Simulation summary

GGA-PBEsol predicts that PtCu8 (space group I4/mmm, No. 139) has a lowest optical phonon at the zone centre (negative if imaginary) of 120.2 cm⁻¹.

r²SCAN gives Co substituting for Fe in ScFeSi (space group P4/nmm) (1 in 8) a lattice constant a of 3.916 Å, a lattice constant c of 6.017 Å, a mean distance from the doped site to its 4 nearest neighbours of 2.304 Å and a change in volume per atom of -0.326 %.

DFT-LDA predicts that Ag(Cu) in BaCuBi (space group P-6m2, No. 187) (site fraction 1/8) has a substitution energy of -0.3 eV.

WC gives a neutral Pt vacancy (site 3 of 4) in Pt9InSn2 (space group P4/mmm) (24-atom cell) a density of states within about 0.4 eV of the Fermi level of 0.506 states/eV per atom.

r²SCAN predicts that VTaGe (space group P-62m, No. 189) has a density of states within about 0.4 eV of the Fermi level of 0.359 states/eV per atom, a spin polarisation near the Fermi level of -16.89 % and a largest spin moment on one atom of 1.393 μB.

MACE-MPA-0+D3(BJ) (machine-learned potential) gives Zr3TiSi4O16 (space group C2, No. 5) a volume of 10 Å³/atom.

rev-vdW-DF2 predicts that Li(Sn) in IrSn2 (space group Fm-3m, No. 225) (site fraction 1/16) has a density of states within about 0.4 eV of the Fermi level of 0.497 states/eV per atom.

SevenNet-l3i5 (machine-learned potential) predicts that HfVN2 (space group P4/mmm, No. 123) has a volume of 11 Å³/atom.

r2SCAN+D3(BJ) predicts that Cd(Sn) (site 5 of 5) in Y2Rh3Sn5 (space group P21, No. 4) (site fraction 1/20) (remark: doubtful: it includes the strain energy of another functional's geometry) has a substitution energy of 1.1 eV.

WC gives Pd(Ni) in UNi2P2 (space group I4/mmm, No. 139) (site fraction 1/10) a density of states within about 0.4 eV of the Fermi level of 1.316 states/eV per atom, a spin polarisation near the Fermi level of 40.08 %, a net spin moment of the cell of 7.842 μB and a largest spin moment on one atom of 1.386 μB.

r2SCAN+D3(BJ)-ATM gives a (11-20) slab of ordered Sc0.5In0.5N (space group P3m1, No. 156) (thickness t = 3.6 Å) (remark: doubtful: it includes the strain energy of another functional's geometry) a surface energy of 1.6 J/m2.

AM05 predicts that Al2InGaTeSeS2 (space group Pm, No. 6) has a hole mass (harmonic mean over directions) of 0.755 m_e.

r2SCAN+D3(BJ) predicts that P(Te) (site 2 of 4) in Hf3ZrSe4Te4 (space group P3m1, No. 156) (site fraction 1/12) has a lattice constant a of 3.834 Å, a lattice constant c of 26.06 Å, a mean distance from the doped site to its 3 nearest neighbours of 2.522 Å and a change in volume per atom of -0.913 %.

HSE gives neutral V(Br) (next to 1 Ca and 2 Pb) in a sheet of Ca2PbBr6 (supercell of 27 atoms) a height between the outermost atoms of 3.384 Å, a mean outward shift of the defect site's first shell of neighbours of -0.059 Å and a largest shift of a host atom of 0.399 Å.

HSE predicts that a (100) slab of BaIr2In5 (space group Immm, No. 71) (thickness t = 6.5 Å) has a density of states within about 0.2 eV of the Fermi level of 0.408 states/eV per atom.

SOGGA gives a (110) slab of Rh2NiGe (space group Fm-3m, No. 225) (thickness t = 8.3 Å) a density of states within about 0.2 eV of the Fermi level of 1.189 states/eV per atom, a spin polarisation near the Fermi level of -45.74 % and a largest spin moment on one atom of 0.685 μB.

HSE06+D3 gives a sheet of PtS2 (space group R-3m) (1 layer) a theoretical band gap of 2.7 eV. As measured, PtS2 (1T layered, P-3m1) has a band gap of 1.03 eV (few layers, film, 3.8 nm, 77 K, STS).

optB88-vdW predicts that Sn(In) (site 2 of 3) in In3Ga3AlSb7 (space group Cm, No. 8) (site fraction 1/9) (remark: doubtful: it includes the strain energy of another functional's geometry) has a substitution energy of 0.3 eV.

DFT-LDA gives a (010) slab of Pd3Au4Cu (space group C2/m, No. 12) (thickness t = 8.0 Å) (remark: doubtful: the k-mesh, or the interpolation on it, may be too coarse) a work function of 5.5 eV.

PBEsol+DMFT predicts that RbKTlFeO4 (space group I-4, No. 82) (remark: not the ground state) has a theoretical band gap of 1.4 eV.

rev-vdW-DF2 gives a freestanding sheet of CdAlCl4 (space group P-1, No. 2) (2-layer) an ionization energy of 6.7 eV.

BEEF-vdW gives a (001) slab of TiPt2Zn2 (space group C2/m, No. 12) (thickness t = 13.3 Å) a work function of 4.7 eV.

HSE gives Ba2CuN2 (space group I4/mmm, No. 139) a density of states within about 0.4 eV of the Fermi level of 0.492 states/eV per atom.

PET-MAD-S 1.6 (machine-learned potential) gives Sc(Zr) (8-fold site) in Zr5Pb3 (space group P63/mcm, No. 193) (site fraction 1/20) a substitution energy of -0.2 eV.